Li2BaSiTe4 (I-42m) by HSE06 -> calculated Eg (direct) 1.43 eV
monoclinic ordered AgGaTe1.5S0.5 (C2, #5) by HSEsol -> calculated Eg (direct) 1.37 eV, calculated Eg (with SOC) 1.22 eV, mass per unit volume 5.87 g/cc, energy relative to competing phases 22 meV atom⁻¹
tetragonal Sr2FeAlO6 (P4/mmm, #123) by Meep, on r2SCAN -> wire-grid PER at 248 nm 4.8 dB, wire grid polarizer transmission (248 nm) 64 %
monoclinic WSi2O6 (C2/c, #15) by Boltzmann equation in r2SCAN+U -> wave-like tunneling fraction of the lattice thermal conductivity at room temperature from the Boltzmann transport equation with r2SCAN+U 6.76 %, mean relative phonon linewidth at room temperature (r2SCAN+U) 1.8 %
Sr2Fe2O5 (Ima2) by HSE06, on the structure from r2SCAN+U -> optical dielectric constant 4.36
Ni3Sn4 (C2/m) by r2SCAN -> shear modulus G 55 GPa, Young's modulus 143 GPa [experiment: shear modulus = 50 GPa (293 K, from Young's modulus and Poisson's ratio measured in compression), Young's modulus = 133.3 GPa (monoclinic)]
orthorhombic CsNaTiO3 (Cmcm, #63) by HSE06, of the electrons alone, at long wavelengths -> Δn 0.178, refractive index 1.796
columbite-type zinc metavanadate by HSE06 -> calculated Eg (direct) 3.55 eV [experiment: ZnV2O6 (C2/m): smallest direct gap = 2.6 eV (powder, diffuse reflectance)]
monoclinic K1.5Na0.5CrO4 by HSE06 with independent particles, at long wavelengths -> long-wavelength birefringence in the independent-particle approximation with HSE06 bands 0.035, static refractive index (HSE06, independent-particle approximation) 1.83 [experiment: K1.5Na0.5CrO4 (hexagonal, P-3m1): refractive index = 1.7278 (at 589 nm, in the basal plane)]
(012)-oriented orthorhombic Sr3Mg7Ga4 surface (Immm, #71) by r2SCAN -> E_surf 0.80 J m-2
monoclinic Co8Pt3 (C2/m, #12) by r2SCAN+DMFT at 600 K with a fixed double counting -> relative change in resistivity for a tenfold reduction in the assumed scattering rate 36 %, κe(600 K) from paramagnetic DMFT 47.5 W/(m·K)
M'-yttrium tantalate (P2/c, #13) by HSE06 -> calculated Eg (direct) 6.15 eV, calculated Eg (with SOC) 5.74 eV, mass per unit volume 7.53 g/cc, energy relative to competing phases -61 meV atom⁻¹ [experiment: optical gap = 5.1 eV (at an unstated temperature, from absorption and luminescence, on a powder); YTaO4 (C2/c): optical gap = 5.0 eV (single crystal, absorption edge from Tauc plots of polarized transmittance); YTaO4 (M' monoclinic, P2/c): density = 7.55 g/cm³ (lightly doped phosphor)]
tetragonal AgCuAl2S4 (I-4, #82) by HSE06 -> calculated Eg (direct) 3.04 eV, mass per unit volume 3.67 g/cc, energy relative to competing phases 13 meV atom⁻¹
orthorhombic Ba2Al6O11 (Pnnm, #58) by PBE0 -> net magnetic moment μ 0.00 μ_B/atom
tetragonal Lu4SiSe3 (I4/mmm, #139) by r2SCAN -> median-to-maximum ratio of the plasma frequencies along the three principal axes 1, solar absorptance αs (flat surface) 55 %, visible light transmission (VLT) at 10 nm film thickness 54 %, localized surface plasmon resonance quality factor −ε1/ε2 at 633 nm 0.00, optical reflectivity at a wavelength of 633 nm 24 %, reflectance difference between polarizations at 633 nm 2 points
tetragonal Ga2TeS2 (I41md, #109) by a fit to the RPA's screening (on r2SCAN's bands) -> range-separation parameter μ 1.20 Å⁻¹
orthorhombic HoFeRu (Imma, #74) by r2SCAN -> bulk modulus B 136 GPa
rhombohedral Cs10Mo6N15 (R-3c, #167) by Boltzmann equation in r2SCAN (remark: without scattering by electrons; metallic, and in good metals electrons carry most of the heat; the lattice part leaves out scattering by electrons, so may be too high) -> κph anisotropy (most conductive over least conductive direction) at room temperature in r2SCAN 2.25, lowest directional κL at room temperature (r2SCAN) 0.57 W/(m·K), isotropic average of the lattice thermal conductivity tensor at room temperature (Boltzmann transport, r2SCAN meta-GGA) 0.80 W/(m·K)
(101)-oriented tetragonal Ta3B2 surface (P4/mbm, #127) by r2SCAN -> E_surf 3.70 J m-2
rhombohedral CaHfN2 (R-3m, #166) by r2SCAN's bands fitted to HSE06's (with spin-orbit coupling) -> HSE06+SOC band gap of the bands used 1.40 eV
orthorhombic Y3ThAs4 (Cmmm, #65) by Ziman's formula (on r2SCAN's electron-phonon coupling, with PBEsol's spin-orbit correction) -> temperature coefficient of the phonon-limited resistivity at room temperature (r2SCAN, with any spin-orbit correction) 0.365 % per K
ZnGe(SO4)3 (R3c) by r2SCAN -> volume 12.5 Å3/atom
PdIn4 (P4/nbm), (111) surface by r2SCAN+rVV10 -> E_surf 0.72 J m-2
cubic Zr3InC4 (Pm-3m, #221) by r2SCAN -> formation energy from the elements -0.29 eV per atom
orthorhombic BaYAgSe3 (Cmcm, #63) by a photodiode's simulation (drift-diffusion, with HSE06's gap and carriers and r2SCAN+rVV10's spectrum) (remark: for evenly absorbed light, since the calculation absorbs none) -> photodiode cut-off frequency 2.16 GHz, saturation current density J_sat 684.4 A/cm²
Hf3Cu4Si4 (Immm) by r2SCAN -> median-to-maximum ratio of the plasma frequencies along the three principal axes 0.83, solar absorptance αs (flat surface) 48 %, visible light transmission (VLT) at 200 nm film thickness 0.00 %, localized surface plasmon resonance quality factor −ε1/ε2 at 555 nm 0.00, optical reflectivity at a wavelength of 555 nm 49 %, reflectance difference between polarizations at 555 nm 6 points
tetragonal ThSbSe (P4/nmm, #129) by r2SCAN+rVV10 -> mass per unit volume 9.02 g/cc, energy relative to competing phases 26 meV atom⁻¹, energy of cohesion 5.42 eV per atom, DOS at the Fermi level 0.43 per eV per atom
orthorhombic CoPd2 (Immm, #71) by r2SCAN -> mass per unit volume 10.83 g/cc, energy relative to competing phases 31 meV atom⁻¹, energy of cohesion 4.29 eV per atom, DOS at the Fermi level 0.60 per eV per atom
tetragonal CdIn2GeN4 (I-42m, #121), wavelength: 850, thickness: 600, diameter: 5, bias: 1.2, gap: HSE06, bands: hse06, shift: 0.15 by a photodiode's simulation (drift-diffusion from r2SCAN and HSE06, with an input set by hand) (remark: with an input set by hand) -> photodiode cut-off frequency 29.04 GHz, QE at 850 nm 64 %, product of 3 dB bandwidth and QE 18.69 GHz, saturation current density J_sat 10694.0 A/cm²
rhombohedral Mg2NiWO6 (R3, #146) by r2SCAN+U+rVV10 -> shear modulus G 87 GPa, Young's modulus 224 GPa
fergusonite lutetium niobate by HSE06 -> formation energy from the elements -3.25 eV per atom
orthorhombic Hg2CdTe3 (Imm2, #44) by HSE06+D3 -> calculated Eg (direct) 0.57 eV, calculated Eg (with SOC) 0.27 eV, mass per unit volume 7.41 g/cc, energy relative to competing phases 4 meV atom⁻¹